Computed values

TiHfPb2O6 (P4/mmm, No. 123) / PBE (remark: without LO-TO splitting) / highest Γ-point phonon frequency 717 cm⁻¹
CoFeP (Amm2, No. 38) / MACE-MPA-0 (machine-learned potential) (remark: without LO-TO splitting) / highest Γ-point phonon frequency 402 cm⁻¹
CdZn9 (Amm2) / SevenNet-0 (machine-learned potential) (remark: doubtful: it relaxed to a cell whose proportions differ from the given one's by over 8%; without LO-TO splitting) / highest Γ-point phonon frequency 169 cm⁻¹
Al3P2As (Pmm2, No. 25) / GFN1-xTB (tight binding) (remark: without LO-TO splitting) / highest Γ-point phonon frequency 416 cm⁻¹
SnInK (F-43m, No. 216) / PBE+D3(BJ) (remark: without LO-TO splitting) / highest Γ-point phonon frequency 166 cm⁻¹
hexagonal lanthanum sesquioxide, ε_biax = -3% in the (0001) plane / PBE+D3(BJ) (remark: without LO-TO splitting) / highest Γ-point phonon frequency 446 cm⁻¹; vs expt.: unstrained La2O3 (P-3m1): highest zone-centre phonon = 408 cm⁻¹ (single crystal, Raman spectroscopy)
NaBiSeTe (P3m1) / PET-OMat-S (machine-learned potential) (remark: without LO-TO splitting) / highest Γ-point phonon frequency 194 cm⁻¹
Al2O3 (R3m), -1% biaxial strain in the (0001) plane / PET-OMAD-S (machine-learned potential) (remark: without LO-TO splitting) / highest Γ-point phonon frequency 909 cm⁻¹; vs expt.: unstrained Al2O3 (corundum, R-3c): highest zone-centre phonon = 751 cm⁻¹ (ceramic, Raman backscattering)
stannic sulfide (SnS2), atomically thin sheet / PBEsol (remark: without LO-TO splitting) / highest Γ-point phonon frequency 357 cm⁻¹
palladium ditelluride (PdTe2), atomically thin sheet, biaxial strain ε_∥ = -1% / MACE-MPA-0 (machine-learned potential) (remark: without LO-TO splitting) / highest Γ-point phonon frequency 214 cm⁻¹
ZnHgCdS3 (P3m1, No. 156), +2% biaxial (0001) strain at constant perpendicular cell length / PBE (remark: without LO-TO splitting) / highest Γ-point phonon frequency 293 cm⁻¹
TiZrO4 (Cmmm), on the lattice of HfZrO4 / SevenNet-l3i5 (machine-learned potential) (remark: without LO-TO splitting) / highest Γ-point phonon frequency 670 cm⁻¹; vs expt.: unstrained TiZrO4 (zirconium titanate, Zr/Ti disordered, Pbcn): highest zone-centre phonon = 790 cm⁻¹ (powder, Raman spectroscopy)